Computed values

Si3GeSn2 (space group Imm2), uniaxial [010] strain of -1% by PET-OMat-S (machine-learned potential) -> volume 25.6 Å³ per atom
Cd3Mg4S4Se3 (space group R3m) by PET-OMat-S (machine-learned potential) -> volume 26.0 Å³ per atom
Ni2Al5 (space group I4/mmm), -1.2% uniaxial strain along [110] by DFT (PBEsol) -> volume 13.6 Å³ per atom
indium selenide (In6Se7) (space group P21/m) by DFT (PBEsol) -> volume 25.3 Å³ per atom [observed: In6Se7 (P21): volume = 25.55 Å³/atom (diffraction)]
ordered AlP0.5As0.5 (space group Pmn21) by GFN1-xTB (tight binding) -> volume 21.5 Å³ per atom
Cr-Ga compound Cr3Ga (space group Pm-3n) by DFT (PBEsol) -> volume 11.7 Å³ per atom [observed: volume = 12.58 Å³/atom (diffraction)]
rutile germanium(IV) oxide, at 9 GPa by vdW-DF-cx -> volume 9.4 Å³ per atom [observed: GeO2 (P42/mnm) at ambient pressure: volume = 9.23 Å³/atom (diffraction)]
CSi3 (space group P3m1), uniaxial [0001] strain of +1.2% by DFT (PBE) -> volume 15.1 Å³ per atom
HfO2 (hafnium(IV) oxide) (space group P42/nmc), +2% isotropic strain within the (001) plane by DFT (PBE) -> volume 11.7 Å³ per atom [observed: unstrained HfO2 (P21/c): volume = 11.53 Å³/atom (diffraction)]
WN (tungsten mononitride) (space group P63/mmc), +3% isotropic strain within the (0001) plane by DFT (r2SCAN) -> volume 10.5 Å³ per atom [observed: unstrained WN (P-6m2): volume = 10.23 Å³/atom (diffraction)]
cesium potassium magnesium telluride (CsKMgTe2) (space group P-4m2) by PET-OMAD-S (machine-learned potential) -> volume 40.7 Å³ per atom
iridium platinum nickel silicide (Ir2PtNiSi4) (space group Pm), uniaxial [100] strain of -1.2% by LAK -> volume 14.1 Å³ per atom
FeSbO4 (ferric antimonate) (space group Cmmm), uniaxial [010] strain of -1.2% by MACE-MPA-0 (machine-learned potential) -> volume 11.5 Å³ per atom
yttrium scandium indium nitride (YSc2In2N5) (space group Immm), -0.8% isotropic strain within the (001) plane by MACE-MPA-0+D3(BJ) (machine-learned potential) -> volume 12.3 Å³ per atom
trigonal tellurium (space group P3121) by DFT (PBEsol) -> volume 32.0 Å³ per atom [observed: volume = 33.94 Å³/atom (diffraction)]
platinum palladium silicide (PtPdSi2) (space group P21/m) by PET-OMat-S (machine-learned potential) -> volume 15.2 Å³ per atom